First-principles data

Within r2SCAN meta-GGA, Cu1 Sn1 Sr1 in P6₃/mmc is found to have a bulk modulus of 49 GPa. beta-V2O5 in P21/m (+2.4% biaxial strain in the (001) plane) was studied in r2SCAN+D3(BJ) (remark: without LO-TO splitting), where its top optical phonon equals 1095 cm-1. Experimentally, unstrained V2O5 (P21/m) has a highest zone-centre phonon of 1017 cm⁻¹ (powder, Raman spectroscopy). In3 Pd2 in P3̄m1 (uniaxial strain ∥ [112̄0]: -2%) was studied in HISS, where its volume equals 19.6 Å³/atom. Cd1 Pb2 S2 Se1 in C2/c was studied in SevenNet-0 (machine-learned potential), where its shear modulus (Hill average) equals 18.78 GPa, its Young's modulus (Hill average) equals 50.13 GPa, its highest zone-centre vibration of the computed cell equals 221.6 cm⁻¹, its Poisson's ratio (Hill average) equals 0.335, its longitudinal speed of sound in a polycrystal equals 3.257 km/s and its transverse speed of sound in a polycrystal equals 1.623 km/s.